PBEsol predicts that Ti3Ni3Ga2B [Amm2] (+2% biaxial strain in the (001) plane) has a maximum first-shell Ga–neighbour separation r_max of 3.043 Å and a relative change in the (001) interplanar spacing of -1.739 %. PBEsol gives cobalt palladium boride (Co₃PdB₂) [Fmm2] (+3% axial strain in the [001] direction) a computed bandgap energy of 0.00 eV. PBEsol gives rhombohedral lithium niobate [R3c] (-2% axial strain in the [112̄0] direction) (remark: doubtful) an effective mass of electrons of 1.20 m_e. r²SCAN gives Ag3In3Bi2 [Pm] (-2% biaxial strain in the (001) plane) a mean atomic volume of 24.7 Å^3/atom. PET-OMAD-S (machine-learned potential) predicts that a sheet of In2SeS has a mean in-plane stiffness (2D Young's modulus) of 48.17 N/m. PBE predicts that Ti₃N₂P₂ [P2₁/m] (remark: doubtful: it includes the strain energy of another functional's geometry) has an E_form of -0.94 eV atom⁻¹. MACE-MPA-0 (machine-learned potential) predicts that copper(I) chloride [P4/nmm] has a mean atomic volume of 23.0 Å^3/atom. Measurements on CuCl (P63mc) find a volume of 21.25 Å³/atom (diffraction). PBE predicts that TaNi3 [Pmmn] has a maximum first-shell Ni–neighbour separation r_max of 2.696 Å. PBEsol predicts that the Mn-Co-Ni compound MnCoNi₆ [R3̄m] (at a pressure of 16 GPa) has a length of lattice vector a of 3.841 Å, a c lattice constant of 18.81 Å, a volumetric mass density of 9.661 g/cm^3, a mean NN distance of 2.340 Å, a minimum distance from Mn to its nearest neighbors of 2.354 Å and a maximum first-shell Mn–neighbour separation r_max of 2.356 Å. PBE predicts that HfSiC₂ [P6₃mc] has a direction-averaged hole mass mh (harmonic mean) of 0.429 m_e. PBE+D4 gives ordered Mg₀.₂₅Cd₀.₅Zn₀.₂₅O [Pm] a direction-averaged hole mass mh (harmonic mean) of 0.385 m_e. BLYP predicts that the Li-Ir-Ga compound LiIrGa₂ [Fm3̄m] (under biaxial strain of +3% in the (001) plane) has a computed bandgap energy of 0.00 eV. In experiments on unstrained LiIrGa2 (Fm-3m), the band gap is 0 eV (a metal, no gap). PBE+U predicts that strontium cobalt chromium oxide (SrCo₂Cr₂O₈) [R3̄] has a maximum site-projected spin moment of 3.100 μB. PBEsol gives rutile hafnium oxide a mean atomic volume of 12.3 Å^3/atom. In the lab, HfO2 (P21/c) shows a volume of 11.53 Å³/atom (diffraction). PBEsol predicts that Mg2TiSiO6 [R3] (-2.4% uniaxial strain along [11-20]) has an elastic strain energy of 5.467 meV per atom and a σ (uniaxial, tension positive) of -7.535 GPa. PBE0@PBE predicts that ordered In₀.₅Ga₀.₅N [P3m1] (-3% axial strain in the [112̄0] direction) has a computed bandgap energy of 1.86 eV. In the lab, In0.5Ga0.5N (alloy, wurtzite, P63mc) shows a band gap of 1.75 eV (film, 295 K, optical absorption). PBEsol gives Ti2CdP2 [P4mm] (at 10 GPa) a mean atomic volume of 18.2 Å^3/atom. GLLB-SC predicts that Mg₂Cd₄Se₃Te₃ [P3m1] has a direction-averaged hole mass mh (harmonic mean) of 0.344 m_e. PET-OMAD-S (machine-learned potential) gives cubic lead fluoride (under biaxial strain of +1.2% in the (001) plane) an elastic strain energy of 1.399 meV per atom and an average in-plane stress (σxx + σyy)/2 (tensile > 0) of 1.081 GPa. PBEsol gives AgTlSe2 [I-4m2] a mean atomic volume of 23.8 Å^3/atom. Measurements on AgTlSe2 (P-31m) find a volume of 28.01 Å³/atom (diffraction). RPBE predicts that RhCo4Ag [P-6] has a mean atomic volume of 13.2 Å^3/atom. rev-vdW-DF2 gives Ge4SSe2Te [Pm] a length of lattice vector a of 4.477 Å, a b-axis lattice constant of 3.917 Å, a c lattice constant of 10.99 Å, a volumetric mass density of 5.239 g/cm^3, a mean NN distance of 2.563 Å and an interaxial angle β in the conventional cell of 90.69 degrees. TPSS predicts that fcc scandium dihydride has an electronic density of states near the Fermi level (within about 0.2 eV) of 0.230 states/eV per atom and a mean Fermi velocity ⟨vF⟩ of 5.755 10⁵ m/s. PBEsol gives ordered SrTi₀.₅Hf₀.₅O₃ [I4/m] a mean atomic volume of 12.6 Å^3/atom. r²SCAN predicts that bismuth ruthenium iron oxide (Bi₂RuFeO₆) [R3] has a spin polarisation of the electronic states near the Fermi level of 1.57 % and a maximum site-projected spin moment of 3.925 μB. MACE-MPA-0 (machine-learned potential) gives cubic indium nitride a polycrystalline transverse sound velocity of 2.666 km/s and a Debye temperature ΘD from the average sound velocity of 351.0 K. In the lab, InN (P63mc) shows a Debye temperature of 660 K (calorimetric, fit over narrow temperature range, heat capacity Debye fit). MACE-MPA-0 (machine-learned potential) predicts that Mo₄Cr₄CN₇ [P3m1] (under biaxial strain of +2% in the (0001) plane) has a mean atomic volume of 9.5 Å^3/atom. PET-OMat-S (machine-learned potential) gives copper gallium tungsten oxide (CuGaW₂O₈) [P2] (-1% axial strain in the [100] direction) a mean atomic volume of 11.2 Å^3/atom. r²SCAN predicts that RbLiF2 [C2/c] has a computed bandgap energy of 7.33 eV. PET-OMAD-S (machine-learned potential) predicts that In3N2As [I-4m2] has an elastic stiffness coefficient c44 of 40.34 GPa, a νH of 0.361, a theoretical Vickers hardness (Hv, empirical model) of 4.422 GPa, a longitudinal wave velocity of the polycrystalline aggregate of 4.556 km/s, a polycrystalline transverse sound velocity of 2.127 km/s and a Debye temperature ΘD from the average sound velocity of 266.6 K. PBE gives gallium arsenide [P6₃/mmc] an electronic density of states near the Fermi level (within about 0.2 eV) of 0.416 states/eV per atom. LDA predicts that the Ir-Ru-Co compound IrRu₂Co [P6̄m2] (remark: doubtful: it includes the strain energy of another functional's geometry) has an E_form of 0.06 eV atom⁻¹.